## SrCaSi (space group Pnma)
PBEsol results
theoretical bandgap energy: 0.35 eV

## Ba6SiGeO10 (space group I-42m), (110) plane strained biaxially by -0.5%
r2SCAN results
average electron effective mass: 0.60 mₑ

## RuCo2Ni2Si10 (space group R3m), (0001) plane strained biaxially by +1.2%
PBEsol results
theoretical bandgap energy: 0.00 eV

## MnFe3 (space group P4/mmm), +2% biaxial strain in the (100) plane
PET-OMat-S (machine-learned potential) results
average volume per atom: 11.4 Å^3/atom

## CdSeO3 (space group Pnma)
PBE results
average volume per atom: 14.6 Å^3/atom
expt.: volume = 13.43 Å³/atom (298 K, diffraction)

## NaMg14V (space group P-6m2), (0001) plane strained biaxially by +0.8%
PBEsol results
lattice parameter along the a axis: 6.389 angstrom
lattice constant c: 10.20 angstrom
calculated density: 1.907 g/cm³
mean NN distance: 3.081 angstrom
minimum first-shell distance around Mg: 3.034 angstrom
d_max from Mg to its first coordination shell: 3.248 angstrom

## MgCoO2 (space group R-3m)
rigid-ion Morse (force field) results
arithmetic mean of the Voigt and Reuss shear moduli: 97.44 GPa
Young's modulus E in the Hill approximation: 243.9 GPa
single-crystal elastic constant C11: 298.5 GPa
single-crystal elastic constant C12: 99.79 GPa
single-crystal elastic constant C13: 93.02 GPa
single-crystal elastic constant C33: 304.7 GPa

## Bi (elemental bismuth) (space group C2/m)
LDA results
average volume per atom: 31.8 Å^3/atom
expt.: Bi (R-3m): volume = 35.38 Å³/atom (diffraction)